Calculated properties

We ran PBE on OsS2 (space group Pa-3) (on the lattice of FeS2) and found that its compression modulus is 367 GPa.
We ran PBEsol on Mg₂Cd₂CaZnS₆ (space group #8) and found that its compression modulus is 57 GPa.
We ran PET-MAD-S 1.6 (machine-learned potential) on LiPdAl2 (space group Fm-3m) (at 5 GPa) and found that its compression modulus is 119 GPa.
In experiments on Y (P63/mmc), the bulk modulus is 41.17 GPa (single crystal, ultrasonic pulse-echo elastic constants of Smith and Gjevre). When fcc Y (space group Fm-3m) is calculated with PBEsol, the compression modulus is 42 GPa.